Compound & Space group & Theory & Remark & Top optical phonon [cm-1] & experimental value \\
\hline
BeSe (beryllium selenide) & No. 129 & rVV10 & without LO-TO splitting & 591 & BeSe (F-43m): highest zone-centre phonon = 501 cm⁻¹ (film, Raman scattering) \\
CsRbCdZn2O4 & No. 8 & r²SCAN & without LO-TO splitting & 484 & - \\